Computed values

- manganese telluride (Fm-3m), at 3 GPa: DFT (LDA) cell volume per atom 20 A^3/atom [experiment: MnTe (P63/mmc) at ambient pressure: volume = 26.62 Å³/atom (diffraction)]
- MgV3Sn (R-3m): DFT-PBE largest local magnetic moment (spin contribution) 0.000 μ_B
- Hf2Ti3N5 (R-3m), ε_[0001] = +0.8%, uniaxial: DFT-PBEsol cell volume per atom 10 A^3/atom
- NaTiNBr (R3m): PET-OMat-S (machine-learned potential) cell volume per atom 17 A^3/atom
- Sr2MnTeO6 (I4/m): PET-OMat-S (machine-learned potential) (remark: not the ground state) lowest zone-center optical phonon frequency (negative if imaginary) -60.14 1/cm
- aluminum niobate (Cmmm), ε_[001] = +3%, uniaxial: SevenNet-l3i5 (machine-learned potential) lowest zone-center optical phonon frequency (negative if imaginary) -142.2 1/cm
- GeBi4Te7 (P-3m1): rev-vdW-DF2 computed band gap 0.4 eV [experiment: band gap = 0.21 eV (electrical resistivity)]
- AgSbOTe (P3m1): DFT (r2SCAN) (remark: doubtful: it includes the strain energy of another functional's geometry) formation energy per atom -0.1 eV atom⁻¹